DFT results

HSE06 hybrid DFT predicts that MgScAg<sub>2</sub>F<sub>7</sub> (Imm2, no. 44) has a calculated widest gap near the Fermi level of 4.177 eV and a calculated gap between filled and empty levels of 4.177 eV.
r2SCAN meta-GGA predicts that the (0 0 1) surface plane of GdBiO<sub>4</sub> (P2<sub>1</sub>/c, no. 14) (11.6-Å-thick slab) has an electron affinity of 5.2 eV.
TASK gives Hf<sub>3</sub>PtS<sub>8</sub> (P2/m, no. 10) a mean electron effective mass of 0.81 electron masses.
r2SCAN meta-GGA predicts that a neutral Pb-on-S antisite (site 3 of 3) in Pb7S3SeTe3 (Cm) (42-atom cell) has a net spin moment of the cell of 2 μB and a largest spin moment on one atom of 0.493 μB.
r2SCAN meta-GGA gives a hafnium substitutional on zirconium (Hf<sub>Zr</sub>) (site 2 of 2) in Zr<sub>4</sub>GaC<sub>2</sub>P (P-6m2, no. 187) (6.25% Hf doping) a lattice constant a of 3.404 Å, a lattice constant c of 13.07 Å, a mean distance from the doped site to its 3 nearest neighbours of 2.279 Å and a change in volume per atom of -0.241 %.
HSE06 hybrid DFT predicts that a neutral vacant chromium site (Va<sub>Cr</sub>) in AgCr<sub>4</sub>AlS<sub>8</sub> (F-43m, no. 216) (supercell size: 28 atoms) (remark: not the ground state) has a calculated gap between filled and empty levels of 0.595 eV, a net spin moment of the cell of 18 μB and a largest spin moment on one atom of 3.081 μB.
r²SCAN+SOC gives the RbK2P (110) surface (No. 225) (14.0 Å film) an ionization potential of 2.5 eV.
GGA-PBEsol gives the (0 1 0) surface plane of La<sub>3</sub>Ga<sub>3</sub>Ge (Imm2, no. 44) (11.1-Å-thick slab) a surface energy of 1.2 J/m².
SevenNet-0 (machine-learned potential) gives a cadmium substitutional on iridium (Cd<sub>Ir</sub>) in rutile-type IrO<sub>2</sub> (1 in every 8 substituted) a substitution energy of 0.1 eV.
MACE-MPA-0 (machine-learned potential) gives Mg2Ta2O7 (P-1) a shear modulus (Hill average) of 53.77 GPa, a Young's modulus (Hill average) of 139.6 GPa, a Poisson's ratio (Hill average) of 0.298, a longitudinal speed of sound in a polycrystal of 5.565 km/s, a transverse speed of sound in a polycrystal of 2.987 km/s and an elastic Debye temperature of 421.4 K.
HSE06 hybrid DFT predicts that Ni substituting for Cr (site 2 of 2) in Cr2WMoC4 (Pmm2) (1 in 8) (remark: doubtful: it includes the strain energy of another functional's geometry) has a substitution energy of 1.8 eV.
BEEF-vdW gives a neutral Zn-on-Ge antisite in Ru4Zn2SnGe (P4/mmm) (32-atom cell) a density of states within about 0.4 eV of the Fermi level of 0.993 states/eV per atom.
GGA-PBEsol predicts that the (0 1 0) surface plane of Zn<sub>5</sub>SSe<sub>2</sub>Te<sub>2</sub> (Cm, no. 8) (4.1-Å-thick slab) has an electron affinity of 3.1 eV.
PET-OMAD-S (machine-learned potential) predicts that the (1 1 0) surface plane of IrPtSi (F-43m, no. 216) (9.9-Å-thick slab) has a surface energy of 2.3 J/m².
GGA-PBEsol predicts that a neutral vacant tin site (Va<sub>Sn</sub>) (site 1 of 3) in Ni<sub>2</sub>Au<sub>3</sub>CuSn<sub>6</sub> (P-3m1, no. 164) (supercell size: 36 atoms) has a density of states within about 0.4 eV of the Fermi level of 0.420 states/eV per atom.
HISS predicts that the (110) surface of Mg2Zn3Ga4 (Fmmm) (6.6 Å film) has a calculated band gap of 0.0 eV.
r²SCAN+rVV10 predicts that neutral boron at an interstitial site (B<sub>i</sub>) in MgGa<sub>5</sub> (C2/m, no. 12) (supercell size: 36 atoms) has a density of states within about 0.4 eV of the Fermi level of 0.338 states/eV per atom.
When undoped YNbO4 (monoclinic fergusonite, C2/c) is measured, the band gap is 4.55 eV (powder, UV-vis diffuse reflectance). HSE06 hybrid DFT gives a ruthenium substitutional on niobium (Ru<sub>Nb</sub>) in monoclinic YNbO<sub>4</sub> (1 in every 4 substituted) (remark: doubtful) a calculated widest gap near the Fermi level of 1.947 eV.
DFT-LDA gives CaPb<sub>4</sub>S<sub>5</sub> (Immm, no. 71) (remark: without LO-TO splitting) a highest zone-center phonon frequency of 255 cm⁻¹.
HISS predicts that a neutral vacant manganese site (Va<sub>Mn</sub>) (site 1 of 2) in SrMnBi<sub>2</sub> (C2, no. 5) (supercell size: 32 atoms) has a largest spin moment on one atom of 4.511 μB.
PET-OMat-S (machine-learned potential) predicts that Ti2Ni3Cu (P-3m1) has a volume of 13 Å³ per atom.
HISS predicts that the (10-10) surface plane of V<sub>2</sub>GaC (P6<sub>3</sub>/mmc, no. 194) (12.6-Å-thick slab) has a calculated band gap of 0.0 eV.
r2SCAN meta-GGA gives Ru substituting for Ti in TiAu4 (C2/m) (1 in 6) (remark: doubtful: two programs disagree under PBEsol) a density of states within about 0.4 eV of the Fermi level of 0.528 states/eV per atom, a net spin moment of the cell of 4.106 μB and a largest spin moment on one atom of 2.205 μB.
GGA-PBEsol predicts that a platinum substitutional on niobium (Pt<sub>Nb</sub>) in AlB2-type NbB<sub>2</sub> (1 in every 8 substituted) has a lattice constant a of 3.086 Å, a lattice constant c of 3.354 Å, a mean distance from the doped site to its 12 nearest neighbours of 2.505 Å and a change in volume per atom of 1.976 %.
GGA-PBEsol gives a (110)-oriented film of MgCu<sub>5</sub> (~10 Å thick ({311} of the parent cubic lattice), outermost Cu replaced by Pd) a work function of 4.8 eV.
HSE06 hybrid DFT gives a (001) film of Ti2NbGe6 (about 14 Å thick ({0001} on the underlying hexagonal axes), with Hf for the outermost Ti) a density of states within about 0.2 eV of the Fermi level of 0.393 states/eV per atom.
MACE-MPA-0 (machine-learned potential) predicts that the (010) surface of TiW2NbO8 (Imm2) (3.4 Å film) has a surface energy of 0.8 J/m².
N12 predicts that Bi substituting for Te (site 1 of 2) in Li2In2STe3 (C2) (1 in 12) has a net spin moment of the cell of 1.001 μB and a largest spin moment on one atom of 0.309 μB.
HSE06 hybrid DFT gives a (100)-oriented film of LaIr<sub>2</sub>Al<sub>2</sub> (around 8 Å in thickness, indices relative to the ordered structure's axes, outermost Al exchanged for Ga) a work function of 3.9 eV.
r2SCAN meta-GGA gives a phosphorus substitutional on selenium (P<sub>Se</sub>) (site 4 of 4) in NbMoS<sub>2</sub>Se<sub>2</sub> (Pm, no. 6) (1 in every 8 substituted) (remark: doubtful: it includes the strain energy of another functional's geometry) a substitution energy of 1.6 eV.
GGA-PBEsol predicts that CaPd<sub>2</sub>Sb (Pnma, no. 62) (remark: without LO-TO splitting) has a highest zone-center phonon frequency of 230 cm⁻¹.
optB88-vdW predicts that the (1 1 0) surface plane of SrMg<sub>2</sub>Y (P4/mmm, no. 123) (11.1-Å-thick slab) has a work function of 2.3 eV.